First-principles data

compound; symmetry; case; theory; remark; result; measured
Rb2WClI2Br3; Fmm2; -0.5% uniaxial strain along [100]; HSE06 hybrid DFT; doubtful; calculated smallest direct gap 0.265 eV; -
In5 Li1 S4 Se4; P-42m, no. 111; -1% uniaxial strain along [110]; GW (G0W0@HSE06); -; calculated smallest direct gap 2.484 eV; -
C6HCl2N3O6; C2, no. 5; at 1.5 GPa; HSE06+D3; -; calculated smallest direct gap 3.849 eV; -
Ca2CdH6; I4/mmm; -; HSE06 hybrid DFT; -; calculated smallest direct gap 2.417 eV; -
MgCdSSe; R3m; -1.5% uniaxial strain along [0001]; DD-r²SCANH; -; calculated smallest direct gap 2.937 eV; -
Nb3 Se10 V1; Pm, no. 6; -; HSE06+D3(BJ); -; calculated smallest direct gap 0.377 eV; -
HfSn3O8; P2; at 3 GPa; HSE06@PBE; -; calculated smallest direct gap 4.291 eV; -
Ca1 H6 Ti1; R-3m, no. 166; -; M06-SX; -; calculated smallest direct gap 1.624 eV; -
Ag2 F5 In1; Cmcm, no. 63; +0.5% biaxial strain in the (010) plane; DFT-LDA; -; calculated smallest direct gap 1.013 eV; -
B1 Cl5 Ge1 H3 P1 Si1; P21/m, no. 11; at 1 GPa; r²SCAN+D3(BJ); -; calculated smallest direct gap 3.157 eV; -
Al1 In1 P2; P-4m2, no. 115; at 2 GPa; HSE06@PBE; -; calculated smallest direct gap 2.495 eV; Al0.5In0.5P (alloy, F-43m): smallest direct gap = 2.61 eV (film, 6e+17 carriers per cm³, p-type cladding layer in laser structure, photoreflectance)
Cd4Sn3S7; Imm2; on the lattice of Pb4Sn3S7; r2SCAN meta-GGA; doubtful: a control may not isolate what it is meant to, or may not be quite as described; calculated smallest direct gap 1.119 eV; -
Al1 As2 N2 Sb3; P3m1, no. 156; -; B3LYP; -; calculated smallest direct gap 1.015 eV; -
Au2MgSiS3Se; Cm; -; HSE06 hybrid DFT; -; "calculated smallest direct gap 2.437 eV; median energy of the optical transitions 6.405 eV"; -
In1 S6 Y3; Cmc21, no. 36; -1.5% uniaxial strain along [100]; r2SCAN meta-GGA; -; calculated smallest direct gap 2.555 eV; -
Zr2TiS3Se3; R3; +1% uniaxial strain along [11-20]; HSE06+D3; -; "calculated smallest direct gap 1.472 eV; energy relative to the unstrained cell 0.773 meV/atom; uniaxial stress, positive in tension 1.189 GPa"; -
C6H16Al2Cl4N2; P-1, no. 2; at 1.5 GPa; TASK; -; calculated smallest direct gap 7.938 eV; -
C10H12N2O8S2; P-1, no. 2; -; PBEsol+D3; -; calculated smallest direct gap 3.297 eV; -
silica; P21/c, no. 14; -2% biaxial strain in the (001) plane; HSE06 hybrid DFT; -; calculated smallest direct gap 7.553 eV; unstrained SiO2 (P42/mnm): optical gap = 8.75 eV (single crystal, 290 K, optical absorption threshold)
Pb2 Se4 Sn1 Zn1; Pm, no. 6; -; B1WC; -; calculated smallest direct gap 1.252 eV; -
Au1 Br3 Cl1 Ga1; P1, no. 1; -; HSE06 hybrid DFT; -; "calculated smallest direct gap 4.446 eV; hole mass (harmonic mean over directions) 1.036 m_e"; -
germanium carbide; R3m, no. 160; on the lattice of SiC; r2SCAN meta-GGA; -; calculated smallest direct gap 3.877 eV; -
C6H12Se2; P-1, no. 2; -; DD-RSH-CAM; -; calculated smallest direct gap 4.560 eV; -
TlRbSn2O3; R-3m; on the lattice of CsRbSn2O3; DD-PBE0; -; "calculated smallest direct gap 2.468 eV; median energy of the optical transitions 4.849 eV"; -